Computed values

Ir3Zr5B (space group P63/mcm) was studied in r2SCAN meta-GGA, where its magnetic moment per atom equals 0.00 μ_B/atom.

InRbH2 (space group I4/m) was studied in HSE06 hybrid DFT, where its calculated band gap equals 2.02 eV.

Within GW (G0W0 from r2SCAN), ScKP2O7 (space group P312) (start: r²SCAN) is found to have a calculated band gap of 8.85 eV.

Within r2SCAN+rVV10, Tl2PtBa (space group R-3m) is found to have a magnetic moment per atom of 0.00 μ_B/atom.

KS (space group P-62m) was studied in r2SCAN meta-GGA, where its ρ_calc equals 1.93 g cm⁻³, its signed distance to the hull of all other phases (positive above) equals -41 meV atom⁻¹ and its cohesive energy (E_coh) equals 3.01 eV atom⁻¹. In the lab, KS (P-62m) shows a density of 1.97 g/cm³.

Ba2TiReO6 (space group P4/mmm) was studied in r2SCAN+U, where its formation energy equals -2.92 eV atom⁻¹.

Within HSEsol, defect chalcopyrite HgAl2Se4 (space group I-4) is found to have a formation energy of -0.83 eV atom⁻¹.

Within DFT (PBE), SrRu2As2 (space group I4/mmm) is found to have an incompressibility of 77 GPa.

Within r2SCAN meta-GGA, WGdC2 (space group Pnma) is found to have a volume per atom of 13.3 Å^3/atom.

Within r2SCAN+U+rVV10, Tl3Fe3O2Cl8 (space group Fmm2) (remark: the magnetic order is undecided) is found to have a magnetic moment per atom of 0.31 μ_B/atom.

Within DFT (PBE), MgSn2F6 (space group C2/c) is found to have a formation energy of -2.67 eV atom⁻¹.

Co5F14 (space group P-1) was studied in r2SCAN+U, where its ρ_calc equals 4.08 g cm⁻³.

Within r2SCAN meta-GGA, AgCuNa4As2 (space group C2/m) is found to have a calculated band gap of 1.00 eV.

ReTiB4 (space group Pbam) was studied in a learned potential, which relaxed it where DFT didn't, where its MLIP-optimized volume equals 9.16 Å^3/atom, its ΔEf (MLIP-only relaxation) equals -0.354 eV atom⁻¹ and its ΔE_hull from MLFF-only structural relaxation equals 374 meV atom⁻¹.

Within r2SCAN+rVV10, NaCl-type TlI is found to have an incompressibility of 19 GPa. In experiments on TlI (Cmcm), the bulk modulus is 17.1 GPa.

Within HSE06 hybrid DFT, LuBr2F (space group P63/mmc) is found to have a calculated minimum direct band gap of 5.24 eV.

InKRb2F6 (space group Fm-3m) was studied in PBE0, where its calculated minimum direct band gap equals 8.46 eV, its ρ_calc equals 3.74 g cm⁻³ and its signed distance to the hull of all other phases (positive above) equals 17 meV atom⁻¹.

GaInMgO4 (space group R3m) was studied in r2SCAN meta-GGA, where its incompressibility equals 169 GPa.

Within r2SCAN meta-GGA, PbHgK (space group P63/mmc) is found to have a volume per atom of 32.2 Å^3/atom.

LiSi2BN4 (space group Pc) was studied in r2SCAN meta-GGA, where its volume per atom equals 8.3 Å^3/atom.

C3NI (space group P21/m) was studied in r2SCAN+rVV10, where its formation energy equals 0.85 eV atom⁻¹.

ordered Ba0.5Sr0.5At2 (space group Pm) was studied in r2SCAN+rVV10, where its formation energy equals -1.72 eV atom⁻¹.

Within DFT (PBE), MoNa3O3N (space group Pmn21) is found to have a volume per atom of 16.4 Å^3/atom. Experiment gives it a volume of 15.96 Å³/atom (diffraction).

Within r2SCAN meta-GGA, Mg2TiH6 (space group Immm) is found to have a volume per atom of 8.1 Å^3/atom.